Crystal  Space group  System  Functional  Result  experimental value
KSbO2S  P4mm  -  r2SCAN+D3(BJ)  calculated band gap 0.0 eV  -
InAlNSb  R3m  -0.75% uniaxial strain parallel to [1-100]  PET-MAD-S 1.6 (machine-learned potential)  volume 21 Å³/atom  -
rock-salt NaCl  Fm-3m  -  LDA  volume 21 Å³/atom  volume 22.42 Å³/atom (295 K, diffraction)
Al2SeS  P-6m2  -  HSE06  calculated smallest direct gap 3.132 eV  -
hafnium tin oxide (HfSn3O8)  Pmmm  (010) biaxial strain, ε_∥ = +4.5%, ε_⊥ = 0  PBEsol  lowest optical phonon at the zone centre (negative if imaginary) 62.91 cm⁻¹  -
potassium lead tin fluoride (K2PbSnF6)  P4/mmm  -  MS2  calculated smallest direct gap 2.013 eV  -
TaSiC2  P3m1  ordered, space group P3m1, 12% unlike pairs  RPBE  density of states within about 0.4 eV of the Fermi level 0.216 states/eV per atom  -
MgAgZn2  Fm-3m  at 8 GPa  PET-MAD-S 1.6 (machine-learned potential)  lowest optical phonon at the zone centre (negative if imaginary) 143.6 cm⁻¹  -